Simulation summary

TiAl2SrO6 in P4/mmm, tetragonal / MACE-MPA-0 (machine-learned potential) / volume 10 Å³/atom
antiperovskite ZnCo3C / DFT-PBEsol / volume 10 Å³/atom
Rb2CuV2O7 in Cc / PBE+U / volume 20 Å³/atom
Co2PdSi6 in Immm / DFT-PBEsol / volume 13 Å³/atom
Co3Rh in P-6m2, hexagonal / SevenNet-0 (machine-learned potential) / volume 12 Å³/atom
SnPb2SeTe2 in Cm, monoclinic / DFT-PBEsol / volume 31 Å³/atom
TiHfSr2O6 in P4/mmm, tetragonal / DFT-PBE / volume 13 Å³/atom
NiSi in F-43m, cubic / GFN1-xTB (tight binding) / volume 18 Å³/atom; vs lab value: NiSi (Pnma): volume 12.10 Å³/atom (diffraction)
Ni4MgS6 in R-3, rhombohedral / DFT-PBEsol / volume 14 Å³/atom
Al3As2Sb in Cm, monoclinic / DFT-r2SCAN / volume 25 Å³/atom
Al6MoTi in P4/mmm, tetragonal, -3.6% biaxial strain in the (001) plane / PET-OMAD-S (machine-learned potential) / volume 14 Å³/atom
BaCa2F6 in P-3m1 / PET-OMAD-S+D3(BJ) (machine-learned potential) / volume 15 Å³/atom